{"compound": "CaZnVF6", "space_group": "P-31c", "method": "HSE", "computed minimum vertical gap between the valence and conduction bands [eV]": 3.10}
{"compound": "YZr2Rh", "space_group": "P4mm", "method": "r²SCAN", "plasma frequency ωp [eV]": 3.75, "rms Fermi velocity ⟨v_F²⟩^(1/2) [×10⁵ m/s]": 3.63, "ρλ [×10⁻¹⁶ Ω m²]": 13.4, "minimum plasma energy ħω_p [eV]": 3.13, "largest intraband plasma frequency [eV]": 4.02, "resistivity × MFP along the best axis [×10⁻¹⁶ Ω m²]": 12.0}
{"compound": "Ir2Ga2Si", "space_group": "P-3m1", "method": "r²SCAN", "Fermi-level density of states g(EF) in the presence of SOC [per eV per atom]": 0.39}
{"compound": "CaLa2SnO6", "space_group": "R-3", "method": "r²SCAN", "principal component of the electric field gradient at the calcium site [×10²¹ V/m²]": 2.84, "Ca-site field-gradient asymmetry parameter": 0.00, "magnitude of the Ca quadrupole coupling constant [MHz]": 2.80, "highest ν_NQR(Ca) [MHz]": 0.600, "principal component of the electric field gradient at the lanthanum site [×10²¹ V/m²]": 20.3, "La-site field-gradient asymmetry parameter": 0.00}
{"compound": "HfNbAg2Ge4", "space_group": "P4mm", "method": "r²SCAN", "imaginary dielectric function ε2 (interband only) at 0.5 eV": 23, "imaginary dielectric function ε2 (interband only) at 0.75 eV": 37, "imaginary dielectric function ε2 (interband only) at 1 eV": 40, "imaginary dielectric function ε2 (interband only) at 1.25 eV": 41, "imaginary dielectric function ε2 (interband only) at 1.5 eV": 34, "imaginary dielectric function ε2 (interband only) at 2 eV": 30}
{"compound": "Gd6TeO12", "space_group": "R-3", "method": "r²SCAN shifted to the HSE06 gap", "index of refraction at 589 nm for light polarized perpendicular to the c-axis": 2.01, "refractive index n in the crystallographic c direction at λ = 589 nm": 1.99}
{"compound": "Zr3Co2Pd", "space_group": "P4/mmm", "method": "r²SCAN", "reflectance dip wavelength [nm]": 450, "reflectivity at the bottom of the spectral dip [%]": 41}
{"compound": "CaCu6Sb4", "space_group": "P-6", "method": "r²SCAN", "real part of the dielectric function at 633 nm": -2.0, "ε2 at 633 nm": 20}
{"compound": "C10H10Cl2N2S2Zn", "space_group": "C2/c", "method": "r²SCAN+rVV10", "magnitude of the Zn quadrupole coupling constant [MHz]": 1.70, "highest ν_NQR(Zn) [MHz]": 0.509, "principal component of the electric field gradient at the sulfur site [×10²¹ V/m²]": 19.7, "S-site field-gradient asymmetry parameter": 0.17, "magnitude of the S quadrupole coupling constant [MHz]": 33.1, "highest ν_NQR(S) [MHz]": 16.6}
{"compound": "Sr2Cu3AgGe4", "space_group": "P-4m2", "method": "r²SCAN", "4p orbital population per Ge atom (occupied states)": 3.4, "occupied Ge 4p band center relative to the Fermi level [eV]": -2.66}
{"compound": "BiB4O6(OH)3", "space_group": "P-1", "method": "r²SCAN+rVV10", "C11 [GPa]": 128, "C12 [GPa]": 29.6, "C13 [GPa]": 23.5, "C22 [GPa]": 82.6, "C23 [GPa]": 32.8, "C33 [GPa]": 84.6}
{"compound": "Sc6Zn5Al", "space_group": "Cmmm", "method": "r²SCAN", "shortest Sc–Zn distance [Å]": 2.85, "shortest Sc–Al distance [Å]": 2.91}
{"compound": "indium sesquiselenide", "space_group": "R-3", "method": "r²SCAN+rVV10", "ΔE(VB1–VB2) [eV]": 0.13}
{"compound": "Sr2TeO5", "space_group": "Cmcm", "method": "r²SCAN", "effective hole mass parallel to a [m_0]": 2.4, "mh* (∥ c) [m_0]": 17}
{"compound": "La2Mg12Ag5", "space_group": "R-3m", "method": "r²SCAN", "average volume per atom [Å^3/atom]": 22}
{"compound": "SrIn8Bi6", "space_group": "R-3", "method": "r²SCAN+rVV10", "avg. Bader vol. (Sr) [Å3]": 21.7, "avg. Bader vol. (In) [Å3]": 29.6, "avg. Bader vol. (Bi) [Å3]": 38.5}
{"compound": "Mg2In5Bi4", "space_group": "P2/m", "method": "r²SCAN+rVV10", "shortest Mg–Bi distance [Å]": 3.10, "shortest In–In distance [Å]": 3.22, "shortest Mg–In distance [Å]": 3.24}
{"compound": "Rb5Li6B11O22", "space_group": "C2", "method": "r²SCAN", "average volume per atom [Å^3/atom]": 12, "experimental value": "volume = 12.34 Å³/atom (153 K, diffraction)"}
{"compound": "Ca5Cd3", "space_group": "P4/mmm", "method": "r²SCAN", "bare Drude plasma energy [eV]": 4.80, "lowest of the three principal unscreened plasma energies [eV]": 4.63, "lowest volume plasmon energy Ep [eV]": 8.64, "quasi-static Q_LSPR (−ε1/ε2) at 633 nm": 2.6, "opaque-surface solar absorptance α_sol [%]": 28, "light transmittance τv of a 10 nm layer [%]": 62}
{"compound": "AgAu5", "space_group": "P-62m", "method": "r²SCAN", "shear elastic modulus [GPa]": 26.0, "E [GPa]": 73.4, "Poisson's ratio": 0.41, "crystal density [g/cm3]": 17.3, "bulk modulus [GPa]": 143, "universal anisotropy index (5G_V/GR + KV/KR − 6)": 0.36}
{"compound": "Ho2CrS4", "space_group": "Pca21", "method": "r²SCAN", "remark": "4f levels left out", "computed minimum vertical gap between the valence and conduction bands [eV]": 0.31}
{"compound": "La6NiOs2Br3", "space_group": "C2/m", "method": "r²SCAN+rVV10", "volume-normalised absorption cross-section of a small spherical particle in water over 400–700 nm [μm²/μm³]": 12, "volume-normalised absorption cross-section of a small spherical particle in water over 700–1350 nm [μm²/μm³]": 7.7}
{"compound": "PbV(OH)2F3", "space_group": "P-1", "method": "HSE", "largest unsigned sphere-projected magnetic moment among vanadium sites [μ_B]": 1.52}
{"compound": "Cs2RbCaF5", "space_group": "Immm", "method": "HSE", "computed minimum vertical gap between the valence and conduction bands [eV]": 7.45, "bandgap calculated with spin–orbit coupling (SOC) [eV]": 7.44}